{"compound": "cubic calcium zirconate", "space_group": "No. 221", "method": "r2SCAN", "cell volume per atom [Å^3/atom]": 13.9, "expt.": "volume = 12.99 Å³/atom (diffraction)"}
{"compound": "MnCoNi2", "space_group": "No. 47", "method": "PET-OMat-S (machine-learned potential)", "cell volume per atom [Å^3/atom]": 11.4}
{"compound": "Sr2TiZnO6", "space_group": "P4/mmm", "method": "MACE-MPA-0 (machine-learned potential)", "cell volume per atom [Å^3/atom]": 12.5}
{"compound": "K2MgZrO4", "space_group": "No. 216", "method": "MACE-MPA-0 (machine-learned potential)", "cell volume per atom [Å^3/atom]": 22.9}